First-principles data

At the DD-RSH-CAM level, 4H-silicon carbide [P6₃mc] (P63mc symmetry prior to optimization) shows a calculated band gap of 3.3 eV. Measurements on SiC (P63mc) find a band gap of 3.26 eV (4H, indirect).
According to PET-OMAD-S (machine-learned potential), lead metastannate (PbSnO₃) [R3̄] (6 GPa) has a volume of 15 Å³/atom. In the lab, PbSnO3 (Fd-3m) at ambient pressure shows a volume of 15.39 Å³/atom (diffraction).
At the PBEsol level, zirconium titanium platinum silicide (Zr₂TiPt₄Si₄) [Immm] (-2.4% strain applied along the [010] axis) shows a volume of 16 Å³/atom.
At the HSE06 level, VSnS₂Se₂ [P3̄m1] (remark: doubtful: it includes the strain energy of another functional's geometry) shows a formation energy of -0.6 eV/atom.